SevenNet-0 (machine-learned potential) gives RhIrO₄ [Cmmm, No. 65] a volume of 10.9 Å³ per atom.
DFT (PBE) gives Au₄N₃BrCl₂ [C2, No. 5] a volume of 20.0 Å³ per atom.
DFT (PBE) predicts that NbW₂CrP₂ [P4mm, No. 99] has a volume of 14.6 Å³ per atom.
DFT (PBEsol) predicts that PdNiGe2 [Pmc21] has a volume of 14.4 Å³ per atom.
AM05 gives B2 RuAl [Pm3̄m, No. 221] a volume of 13.1 Å³ per atom. Experimentally, it has a volume of 13.39 Å³/atom (diffraction).
DFT (PBEsol) gives VSn₃O₈ [Immm, No. 71] a volume of 11.6 Å³ per atom.
AM05 predicts that α-quartz SiO₂ has a volume of 12.3 Å³ per atom. When it is measured, the volume is 12.54 Å³/atom (diffraction).
GFN1-xTB (tight binding) predicts that Sn3Si5 [P-43m] has a volume of 25.6 Å³ per atom.
DFT (PBE) gives ordered PdTe₀.₅Se₁.₅ [P2₁, No. 4] a volume of 25.9 Å³ per atom.
DFT (PBEsol) gives SiC [R3m, No. 160] a volume of 10.6 Å³ per atom. Experimentally, SiC (P3m1) has a volume of 10.34 Å³/atom (diffraction).
PET-OMat-S (machine-learned potential) gives AgCuAl3 [P3m1] a volume of 16.6 Å³ per atom.
PET-OMat-S (machine-learned potential) predicts that CdZn₄Te₃Se₂ [Cm, No. 8] has a volume of 28.4 Å³ per atom.
r2SCAN meta-GGA predicts that Y₂CuAu [Fm3̄m, No. 225] has a volume of 22.0 Å³ per atom.
MACE-MPA-0 (machine-learned potential) gives Co₄Cu₅Si₃ [P4̄3m, No. 215] a volume of 13.4 Å³ per atom.
DFT (PBEsol) predicts that Fe2Co3PtNi2 [Fmm2] has a volume of 11.2 Å³ per atom.
MACE-MPA-0 (machine-learned potential) predicts that SnSe₂O₆ [P2₁/c, No. 14] has a volume of 16.2 Å³ per atom.
PET-MAD-S 1.6 (machine-learned potential) gives CuGaSe2 [P-4m2] a volume of 21.8 Å³ per atom. Measurements on CuGaSe2 (I-42d) find a volume of 21.76 Å³/atom (293 K, diffraction).
DFT (PBE) predicts that In₂GaAsP₂ [P4mm, No. 99] has a volume of 21.8 Å³ per atom.
PET-OMat-S (machine-learned potential) predicts that Fe3Ni [Fm-3m] has a volume of 11.5 Å³ per atom.
DFT (PBEsol) predicts that Ti₂Nb₃CN₄ [Immm, No. 71] has a volume of 10.1 Å³ per atom.
r2SCAN+rVV10 predicts that hexagonal graphite (C) has a volume of 8.7 Å³ per atom. In the lab, C (P63/mmc) shows a volume of 8.82 Å³/atom (diffraction).
r2SCAN+D3(BJ) predicts that NaLiTaNbO₆ [R3, No. 146] has a volume of 11.2 Å³ per atom.
DFT (PBE) gives CoNi₂Si₆ [Immm, No. 71] a volume of 13.1 Å³ per atom.
MACE-MPA-0 (machine-learned potential) gives Ga₃AsN₂ [I4̄m2, No. 119] (remark: doubtful: it relaxed to a cell whose proportions differ from the given one's by over 8%) a volume of 15.0 Å³ per atom.